Simulation summary

GGA-PBEsol predicts that C15 ZrNi2 has an energy of formation of -0.44 eV per atom.
vdW-DF3-opt2 gives SnTe2(110) (#205) (7.9 Å film) (remark: doubtful: the cells may differ in a second way, such as a distortion that only some of them made, so their differences needn't come from the stated change) an ionization potential of 4.58 eV.
GGA-PBEsol gives Hf3Cr2FeAu3Si6 (#22) a volume of 15.4 Å³ per atom.
DFT-LDA predicts that monoclinic Na3ScF6(001) (16.2 Å film) has a calculated smallest direct gap of 6.296 eV.
MACE-MPA-0 (machine-learned potential) predicts that a silicon substitutional on silver in chalcopyrite AgInS2 (1 in 10) has a substitution energy of 1.82 eV.
WC predicts that Mg2In7(0001) (#162) (14.6 Å film) (remark: doubtful: it includes the strain energy of another functional's geometry) has a surface energy of 0.61 J/m².
r²SCAN predicts that a bismuth substitutional on niobium in NbSi4C5 (#156) (1 in 7) has a lattice constant a of 3.126 Å, a lattice constant c of 13.25 Å, a mean distance from the doped site to its 4 nearest neighbours of 2.303 Å and a change in volume per atom of 0.843 %.
MS2 predicts that hexagonal GaP has a calculated widest gap near the Fermi level of 1.858 eV and a calculated gap between filled and empty levels of 1.858 eV. Experiment gives GaP (P63mc) a band gap of 2.19 eV (nanostructure, film, 10 K, photoluminescence excitation).
r²SCAN predicts that the (010) surface of Ga2AlPAs2 (Imm2) (7.9 Å film) has an electron affinity of 4.06 eV.
r²SCAN predicts that TiMo(010) (#59) (6.7 Å film) has a work function of 4.59 eV.
DFT-LDA gives MgCdZnS3 (P63mc) (remark: doubtful: it includes the strain energy of another functional's geometry) an energy of formation of -1.01 eV per atom.
rVV10 predicts that BiSbSSe2 (#10) has an energy of formation of -0.37 eV per atom.